compound, space group, system, method, result, lab value
W3Rh, Pm-3m, -, AM05, wavenumber of the lowest-lying optical phonon at the Brillouin zone centre (negative if imaginary) 135.9 1/cm, -
Sr2TaNbF14, #6, "biaxially strained by +1.5% in the (001) plane, cell otherwise fixed", HSE06+BSE, binding energy E_bind of the lowest momentum-direct exciton 3.131 eV; excitation energy of the lowest-lying bright excitonic state 5.493 eV; refractive index at 589 nm including excitonic effects 1.621, -
NiSi, Pmmn, -, PBEsol, atomic volume 11.3 Å3/atom, NiSi (Pnma): volume 12.09 Å³/atom (diffraction)
Al4PBiSb2, #115, -, LDA, Debye temperature from elastic constants 287.2 K, -